chalcopyrite CdSnAs2 (I-42d): calculated and measured properties

Melting point
- calculated, GGA-PBEsol: 611.9 K
- lab: 588 °C, or 861 K (chalcopyrite)
- lab: 615 °C, or 888 K
- lab: 880 K
- lab: 595 °C, or 868 K

Density
- calculated, HSE06+D3: 5.83 g/cm³
- calculated, r²SCAN: 5.57 g/cm³
- calculated, GGA-PBEsol: 5.644 g/cm³
- calculated, r2SCANh: 5.62 g/cm³
- calculated, HSE: 5.57 g/cm³
- calculated, r2SCAN+rVV10: 5.65 g/cm³
- calculated, GGA-PBE: 5.377 g/cm³
- lab: 5.72 g/cm³ (chalcopyrite)

Debye temperature
- calculated, GGA-PBE: 218.8 K
- calculated, LDA: 231 K
- calculated, RPBE: 217 K
- calculated, PBE0: 243 K
- calculated, vdW-DF-cx: 219 K
- calculated, BEEF-vdW: 215 K
- calculated, PET-OMAD-S (machine-learned potential): 228.5 K
- calculated, HSE: 239 K
- calculated, GGA-PBEsol: 225.1 K
- calculated, r2SCANh: 240 K
- calculated, optB88-vdW: 216 K
- calculated, MS2: 222 K
- calculated, r2SCAN+rVV10: 230 K
- calculated, PBE+D3(BJ): 219.9 K
- lab: 223 K (from elastic constants)
- lab: 234.4 K (T to 0 K)
- lab: 234 K (chalcopyrite, calorimetric, 0 K value, low-temperature specific heat)
- lab: 228 K (chalcopyrite, ceramic, calorimetric, heat capacity)

Formation energy
- calculated, vdW-DF3-opt2: -0.098 eV/atom
- calculated, HSE: -0.19 eV/atom
- calculated, PBE+D3: -0.15 eV/atom
- calculated, HSE06+D3: -0.134 eV/atom
- calculated, r²SCAN: -0.204 eV/atom
- calculated, r2SCAN+rVV10, corrected for spin-orbit coupling: -0.18 eV/atom
- calculated, optB86b-vdW: -0.092 eV/atom
- calculated, revPBE+D3: -0.003 eV/atom
- calculated, PET-OMat-S (machine-learned potential): -0.123 eV/atom
- calculated, GGA-PBEsol: -0.087 eV/atom
- calculated, PBE0: -0.191 eV/atom
- calculated, optPBE-vdW: -0.116 eV/atom
- calculated, LDA: -0.089 eV/atom
- calculated, PET-MAD-S 1.6 (machine-learned potential): -0.195 eV/atom
- lab: -60.7 kJ/mol, or -0.157 eV/atom (formation enthalpy)

Transverse speed of sound
- calculated, rev-vdW-DF2: 1.992 km/s
- calculated, r²SCAN: 2.147 km/s
- calculated, PET-OMAD-S (machine-learned potential): 2.086 km/s
- calculated, MACE-MPA-0 (machine-learned potential): 1.633 km/s
- calculated, PBE+D3: 2.02 km/s
- calculated, GGA-PBE: 2.04 km/s
- calculated, AM05: 2.11 km/s
- calculated, r2SCAN+rVV10: 2.12 km/s
- calculated, vdW-DF2: 1.95 km/s
- calculated, LDA: 2.11 km/s
- calculated, revPBE: 2.057 km/s
- calculated, vdW-DF3-opt2: 2.03 km/s
- calculated, r2SCAN+D3(BJ): 2.13 km/s
- calculated, GGA-PBEsol: 2.055 km/s
- lab: 2.06 km/s

Lattice constant c
- calculated, r2SCAN+D4: 11.98 Å
- calculated, BEEF-vdW: 12.27 Å
- calculated, GGA-PBE: 12.19 Å
- calculated, PBE0: 12.01 Å
- calculated, optB86b-vdW: 12.07 Å
- calculated, LDA: 11.89 Å
- calculated, GGA-PBEsol: 12.01 Å
- calculated, OFR2: 11.96 Å
- calculated, revPBE: 12.28 Å
- calculated, HSE: 11.99 Å
- calculated, HSE06+D3: 11.84 Å
- calculated, r2SCANh: 11.98 Å
- calculated, r²SCAN: 12.03 Å
- calculated, AM05: 12.03 Å
- lab: 11.918 Å (chalcopyrite, x-ray diffraction)
- lab: 11.925 Å (chalcopyrite, 298 K)
- lab: 11.936 Å (chalcopyrite, 300 K)
- lab: 11.916 Å (chalcopyrite)